r2SCAN meta-GGA predicts that orthorhombic La₂Mg₄IrCu (space group Amm2) (remark: metallic, and in good metals electrons carry most of the heat) has a Pugh ratio (K/G) of 2.38, a longitudinal acoustic velocity of 3.98 km/s, a v_t of 2.06 km/s, an average speed of sound of 2.31 km/s, a θ_Debye of 242 K and a κ_min of 0.56 W/m-K. r2SCAN+rVV10 gives triclinic Mn₃Sb₄(N₂H₄)₂(OH)₂S₈ (space group P-1) a Pugh ratio (K/G) of 2.02, a longitudinal acoustic velocity of 3.74 km/s, a v_t of 2.04 km/s, an average speed of sound of 2.27 km/s, a θ_Debye of 276 K and a κ_min of 0.72 W/m-K. r2SCAN+rVV10 predicts that tetragonal La₅SnTe₄ (space group I4/m) (remark: metallic, and in good metals electrons carry most of the heat) has a Pugh ratio (K/G) of 1.97, a longitudinal acoustic velocity of 3.88 km/s, a v_t of 2.14 km/s, an average speed of sound of 2.38 km/s, a θ_Debye of 218 K and a κ_min of 0.43 W/m-K. r2SCAN meta-GGA gives cubic CuAlGe (space group F-43m) (remark: metallic, and in good metals electrons carry most of the heat) a Pugh ratio (K/G) of 2.45, a longitudinal acoustic velocity of 5.25 km/s, a v_t of 2.70 km/s, an average speed of sound of 3.02 km/s, a θ_Debye of 359 K and a κ_min of 0.94 W/m-K. r2SCAN+rVV10 gives monoclinic La₅As₄Te (space group C2/m) (remark: metallic, and in good metals electrons carry most of the heat) a Pugh ratio (K/G) of 1.67, a longitudinal acoustic velocity of 4.51 km/s, a v_t of 2.60 km/s, an average speed of sound of 2.89 km/s, a θ_Debye of 276 K and a κ_min of 0.56 W/m-K. r2SCAN meta-GGA predicts that orthorhombic La₃Rh₂Pt₂Ge₄ (space group Immm) (remark: metallic, and in good metals electrons carry most of the heat) has a Pugh ratio (K/G) of 2.58, a longitudinal acoustic velocity of 4.38 km/s, a v_t of 2.22 km/s, an average speed of sound of 2.49 km/s, a θ_Debye of 269 K and a κ_min of 0.65 W/m-K. r2SCAN+rVV10 predicts that monoclinic Sr₂CeThP₄ (space group P2/m) has a Pugh ratio (K/G) of 1.61, a longitudinal acoustic velocity of 4.98 km/s, a v_t of 2.90 km/s, an average speed of sound of 3.22 km/s, a θ_Debye of 320 K and a κ_min of 0.67 W/m-K. r2SCAN+rVV10 gives orthorhombic RbP₅ (space group Pmc2₁) a Pugh ratio (K/G) of 1.52, a longitudinal acoustic velocity of 4.27 km/s, a v_t of 2.53 km/s, an average speed of sound of 2.80 km/s, a θ_Debye of 285 K and a κ_min of 0.60 W/m-K. r2SCAN meta-GGA predicts that monoclinic Mg₇(PO₄)₂(OH)₈ (space group P2₁/c) has a Pugh ratio (K/G) of 1.59, a longitudinal acoustic velocity of 7.63 km/s, a v_t of 4.46 km/s, an average speed of sound of 4.95 km/s, a θ_Debye of 713 K and a κ_min of 2.2 W/m-K. r2SCAN meta-GGA gives orthorhombic Co₂NiGa₂ (space group Cmcm) (remark: metallic, and in good metals electrons carry most of the heat) a Pugh ratio (K/G) of 2.36, a longitudinal acoustic velocity of 5.56 km/s, a v_t of 2.89 km/s, an average speed of sound of 3.24 km/s, a θ_Debye of 425 K and a κ_min of 1.2 W/m-K. r2SCAN meta-GGA gives tetragonal MgRh₂P₂ (space group I4/mmm) (remark: metallic, and in good metals electrons carry most of the heat) a Pugh ratio (K/G) of 3.09, a longitudinal acoustic velocity of 6.05 km/s, a v_t of 2.88 km/s, an average speed of sound of 3.23 km/s, a θ_Debye of 392 K and a κ_min of 1.1 W/m-K. r2SCAN meta-GGA predicts that orthorhombic Mg₅ZnGa₆ (space group Immm) (remark: metallic, and in good metals electrons carry most of the heat) has a Pugh ratio (K/G) of 2.37, a longitudinal acoustic velocity of 4.37 km/s, a v_t of 2.27 km/s, an average speed of sound of 2.54 km/s, a θ_Debye of 289 K and a κ_min of 0.72 W/m-K. r2SCAN meta-GGA predicts that rhombohedral Mg₆Cu₇ (space group R-3m) (remark: metallic, and in good metals electrons carry most of the heat) has a Pugh ratio (K/G) of 2.60, a longitudinal acoustic velocity of 5.05 km/s, a v_t of 2.55 km/s, an average speed of sound of 2.86 km/s, a θ_Debye of 344 K and a κ_min of 0.92 W/m-K. r2SCAN meta-GGA predicts that tetragonal Pt₉Sn₂Ge (space group P4/mmm) (remark: metallic, and in good metals electrons carry most of the heat) has a Pugh ratio (K/G) of 3.90, a longitudinal acoustic velocity of 4.09 km/s, a v_t of 1.79 km/s, an average speed of sound of 2.02 km/s, a θ_Debye of 239 K and a κ_min of 0.67 W/m-K. r2SCAN meta-GGA predicts that monoclinic Sr₂AgAu₃ (space group Cm) (remark: metallic, and in good metals electrons carry most of the heat) has a Pugh ratio (K/G) of 2.74, a longitudinal acoustic velocity of 2.96 km/s, a v_t of 1.46 km/s, an average speed of sound of 1.64 km/s, a θ_Debye of 168 K and a κ_min of 0.38 W/m-K. r2SCAN meta-GGA gives tetragonal Sr₂RhO₄ (space group I4₁/acd) a Pugh ratio (K/G) of 2.25, a longitudinal acoustic velocity of 5.94 km/s, a v_t of 3.14 km/s, an average speed of sound of 3.51 km/s, a θ_Debye of 437 K and a κ_min of 1.2 W/m-K. In the lab, it shows a Debye temperature of 440 K (roughly, from the low-temperature heat capacity, on a single crystal). r2SCAN meta-GGA predicts that Eu5Ru2O12 (space group C2/m) has a Pugh ratio (K/G) of 2.39, a longitudinal acoustic velocity of 5.57 km/s, a v_t of 2.89 km/s, an average speed of sound of 3.23 km/s, a θ_Debye of 401 K and a κ_min of 1.1 W/m-K. r2SCAN meta-GGA predicts that orthorhombic Ca₂PtH₄ (space group Pmmn) has a Pugh ratio (K/G) of 1.49, a longitudinal acoustic velocity of 4.37 km/s, a v_t of 2.60 km/s, an average speed of sound of 2.88 km/s, a θ_Debye of 360 K and a κ_min of 0.94 W/m-K. r2SCAN meta-GGA predicts that cubic NbMnRuGa (space group F-43m) (remark: metallic, and in good metals electrons carry most of the heat) has a Pugh ratio (K/G) of 2.90, a longitudinal acoustic velocity of 5.37 km/s, a v_t of 2.61 km/s, an average speed of sound of 2.94 km/s, a θ_Debye of 356 K and a κ_min of 0.98 W/m-K. r2SCAN meta-GGA predicts that tetragonal Sc₅Cu₄In (space group P4/mmm) (remark: metallic, and in good metals electrons carry most of the heat) has a Pugh ratio (K/G) of 2.02, a longitudinal acoustic velocity of 5.24 km/s, a v_t of 2.86 km/s, an average speed of sound of 3.19 km/s, a θ_Debye of 362 K and a κ_min of 0.89 W/m-K. r2SCAN meta-GGA predicts that tetragonal MgTiNi (space group P4/nmm) (remark: metallic, and in good metals electrons carry most of the heat) has a Pugh ratio (K/G) of 1.87, a longitudinal acoustic velocity of 5.46 km/s, a v_t of 3.05 km/s, an average speed of sound of 3.40 km/s, a θ_Debye of 404 K and a κ_min of 1.0 W/m-K. r2SCAN meta-GGA gives orthorhombic La₂GaAl₃ (space group Fmmm) (remark: metallic, and in good metals electrons carry most of the heat) a Pugh ratio (K/G) of 1.28, a longitudinal acoustic velocity of 5.36 km/s, a v_t of 3.31 km/s, an average speed of sound of 3.65 km/s, a θ_Debye of 371 K and a κ_min of 0.77 W/m-K. r2SCAN meta-GGA predicts that monoclinic Nb₅W₅Mo₂ (space group C2/m) (remark: metallic, and in good metals electrons carry most of the heat) has a Pugh ratio (K/G) of 2.59, a longitudinal acoustic velocity of 5.35 km/s, a v_t of 2.70 km/s, an average speed of sound of 3.03 km/s, a θ_Debye of 353 K and a κ_min of 0.92 W/m-K. r2SCAN meta-GGA predicts that tetragonal Ti₂Co₃Zn (space group P4/mmm) (remark: metallic, and in good metals electrons carry most of the heat) has a Pugh ratio (K/G) of 1.80, a longitudinal acoustic velocity of 6.11 km/s, a v_t of 3.45 km/s, an average speed of sound of 3.84 km/s, a θ_Debye of 489 K and a κ_min of 1.3 W/m-K.